Simulation summary

r2SCAN run on NaLiCoN (Pmmm) finished: net spin moment = 0.00 μB per atom
r2SCAN run on ZrNi2P2 (I4/mmm) finished: net spin moment = 0.00 μB per atom
r2SCAN run on Co2Cr3MoO8 (R-3m) finished: net spin moment = 0.00 μB per atom
r2SCAN run on Ca3SbBO3 (P63/mmc) finished: net spin moment = 0.00 μB per atom
r2SCAN run on LiV2CrH6 (C2/m) finished: net spin moment = 0.00 μB per atom
r2SCAN run on WNiP (Pnma) finished: net spin moment = 0.00 μB per atom
r2SCAN run on K2Ca2Fe4O9 (P4/mmm) finished: net spin moment = 0.00 μB per atom
r2SCAN run on Th2HgP2 (P4/nmm) finished: net spin moment = 0.00 μB per atom
r2SCAN run on CeEu2AuO6 (P-1) finished: net spin moment = 1.30 μB per atom
PBEsol run on β-nickel hydride finished: net spin moment = 0.00 μB per atom
r2SCAN run on BaLaFe8 (I4/mmm) finished: net spin moment = 2.06 μB per atom
PBE run on CsAuHg (F-43m) finished: net spin moment = 0.00 μB per atom
r2SCAN+rVV10 run on RbCaCl3 (rubidium calcium chloride) (R-3) finished: net spin moment = 0.00 μB per atom
r2SCAN+rVV10 run on Sr4N2Cl5 (Immm) finished: net spin moment = 0.00 μB per atom
r2SCAN+rVV10 run on LiBa2AsTe (P63/mmc) finished: net spin moment = 0.00 μB per atom
PBE run on SrAlBO4 (P63) finished: net spin moment = 0.00 μB per atom
r2SCAN run on RaCuO2 (Cmcm) finished: net spin moment = 0.00 μB per atom
r2SCAN run on MgCN2 (Pnnm) finished: net spin moment = 0.00 μB per atom
PBE run on CsNiCrCl6 (F-43m) finished: net spin moment = 0.56 μB per atom
PBE run on Heusler Co2ZrSn finished: net spin moment = 0.50 μB per atom; vs measured: saturation moment per atom = 0.4525 μB
PBEsol run on MnWO4 (manganese tungstate) (I41md) finished: net spin moment = 0.00 μB per atom
r2SCAN+rVV10 run on FeSe (iron selenide) (I-4m2) (remark: the magnetic order is undecided) finished: net spin moment = 0.00 μB per atom
r2SCAN+U run on CoO2 (cobalt dioxide) (Ima2) finished: net spin moment = 0.00 μB per atom
r2SCAN run on CsK2RhF6 (F-43m) finished: net spin moment = 0.00 μB per atom